Simulation summary

formula	symmetry	case	theory	cell volume per atom [Å^3/atom]	expt.
SnSSe	#186	+1.6% biaxial strain in the (0001) plane	PET-OMat-S+D3(BJ) (machine-learned potential)	24	-
CsCl-type caesium iodide	#221	-	PET-OMat-S (machine-learned potential)	51	volume = 47.62 Å³/atom (diffraction)